| Formula | Space group | measured | Functional | Volume [Å³ per atom] |
|---|---|---|---|---|
| tetragonal V₂MoB₂ | P4/mbm | - | DFT (r2SCAN) | 10.3 |
| tetragonal RuBi₄I₂ | I4/m | - | r2SCAN+rVV10 | 34.2 |
| monoclinic C₂H₄O₂Se₂ | P2₁ | - | r2SCAN+D3 | 14.9 |
| tetragonal LiMg₂Mn₅Ge₄ | P4mm | - | DFT (r2SCAN) | 16.9 |
| TlCu2Br3 | Cmcm | - | HSEsol | 26.4 |
| vacancy-ordered double perovskite Rb₂PtBr₆ | Fm3̄m | - | DFT (PBE) | 34.6 |
| tetragonal NaSiBO₄ | I4̄ | NaSiBO4 (P63): volume 10.25 Å³/atom (diffraction) | DFT (r2SCAN) | 10.7 |
| B2 YIn | Pm3̄m | volume 27.65 Å³/atom (diffraction) | DFT (r2SCAN) | 26.4 |
| φ-AgIn₂ | - | volume 22.17 Å³/atom (diffraction) | DFT (r2SCAN) | 22.4 |
| LaMnCo4 | Cmmm | - | DFT (PBE) | 15.2 |
| Rb2OsTaO6 | Imma | - | DFT (r2SCAN) | 14.9 |
| rhombohedral YNb₄N₅ | R3̄m | - | DFT (r2SCAN) | 11.3 |
| orthorhombic Ac₃AlO₆ | Cmc2₁ | - | hybrid DFT (HSE06) | 17.0 |
| monoclinic Ag₂Se₇S₈ | C2 | - | DFT (PBE) | 26.8 |
| Cs2RuCl6 | Fm-3m | - | r2SCAN+rVV10 | 28.7 |
| trigonal Fe₄BeP | P3̄m1 | - | DFT (r2SCAN) | 10.9 |
| TlAuI2 | I-42m | - | r2SCAN+rVV10 | 36.3 |
| tetragonal VMoF₆ | P4/mmm | - | r2SCAN+U+rVV10 | 15.9 |
| orthorhombic KCa₂Ta₃O₁₀ | Amm2 | - | DFT (r2SCAN) | 14.3 |
| orthorhombic Cs₂CdTe₂ | Ibam | - | DFT (PBE) | 47.5 |
| monoclinic Se₂S | C2 | - | r2SCAN+rVV10 | 26.1 |
| monoclinic Cs₂Ni(CO₃)₂ | C2/m | - | DFT (PBE) | 19.7 |
| tetragonal MgOsSi | P4/nmm | - | DFT (r2SCAN) | 16.8 |
| B1 InN | - | InN (P63mc): volume 15.39 Å³/atom (diffraction) | DFT (r2SCAN) | 12.6 |
| SO2 | Aea2 | volume 18.45 Å³/atom (143 K, diffraction) | r2SCAN+rVV10 | 17.0 |
| ScPt2InAl | P42/mnm | - | DFT (r2SCAN) | 17.7 |
| KB2C | I4/mmm | - | DFT (r2SCAN) | 13.9 |
| cubic K₂ReI₆ | Fm3̄m | K2ReI6 (Pc): volume 38.75 Å³/atom (295 K, diffraction) | DFT (r2SCAN) | 40.8 |
| Ho3NiPt2Sn3 | P-62m | - | DFT (PBE) | 21.1 |
| monoclinic Na₂GeS₃ | Cc | - | r2SCAN+rVV10 | 24.3 |
| cubic Sr₂FeH₆ | Fm3̄m | - | DFT (r2SCAN) | 11.3 |
| monoclinic Tl₃TaSe₆ | C2 | - | DFT (r2SCAN) | 32.7 |